First-principles data

crystal, symmetry, system, method, remark, result, lab value
triclinic PtLiAsO5, P-1, -, Boltzmann equation in the hybrid HSE06, -, HSE06 BTE fraction of phonon thermal conductivity arising from intermode tunneling at 300 K 2.19 %; HSE06 average phonon linewidth-to-frequency ratio at 300 K 1.1 %, -
tetragonal AlAg2BO4, I-4, -, r²SCAN, -, B_0 159 GPa, -
α-Co2Si, -, -, r²SCAN, -, average volume per atom 10.4 Å^3/atom, volume = 10.89 Å³/atom (diffraction)
rhombohedral ThNF, R-3m, -, r²SCAN, -, magnetization M 0.00 μ_B/atom, -
tetragonal GaSbO4, I41md, "temperature: 300, bands: hse06, carriers: electrons, doping: 19", "AMSET (r2SCAN's bands fitted to HSE06's, with spin-orbit coupling)", -, "n-type Seebeck coefficient S (10¹⁹ cm⁻³, 300 K, AMSET) -116 μV/K; maximum n-type power factor at 300 K (AMSET) 3.7 μW/(cm K²); peak n-type thermoelectric power factor S²σ at 300 K along the most favorable axis, from AMSET 4.3 μW/(cm K²); best-to-worst-axis S²σ ratio at 300 K from AMSET, at the electron concentration that maximizes the best-axis S²σ 1.3; maximum n-type thermoelectric figure of merit at 300 K for an assumed κ_L 0.10", -
orthorhombic MnLi2Si2O6, Fdd2, -, r2SCAN+U, -, formation enthalpy -2.75 eV/atom, -
tetragonal Bi2AlSr2LiH2 (102) surface, P-4m2, -, r²SCAN, may be polar, specific surface energy 0.48 J/m2, -
cubic TlAuTi, F-43m, temperature: 300, r²SCAN, -, lattice thermal conductivity along [001] at 300 K obtained by solving the BTE with r2SCAN force constants 8.29 W/mK, -
Cu3TiTa3O11, C2/c, -, r2SCAN+U, -, calculated smallest valence-to-conduction band separation at the same k-point 2.15 eV, -
Bi2PdGeSb2O12, P312, -, "r2SCAN+rVV10 with the gap of HSE06, with independent particles", -, imaginary refractive index k of the film at 193 nm 1.26; index of refraction of the film at 193 nm 2.19, -
orthorhombic FeAsO4, Cmmm, -, r2SCAN+U, -, crystallographic density D_x 5.47 g cm⁻³; energy above the convex hull of competing phases 46 meV atom⁻¹, "FeAsO4 (monoclinic, P21/c): density = 4.32 g/cm³ (single crystal, specific gravity)"
Ca2AuBi, Fm-3m, -, r2SCAN+rVV10, -, crystallographic density D_x 7.57 g cm⁻³; energy above the convex hull of competing phases 41 meV atom⁻¹; E_coh 3.62 eV/atom; electronic DOS g(E_F) 0.00 per eV per atom, -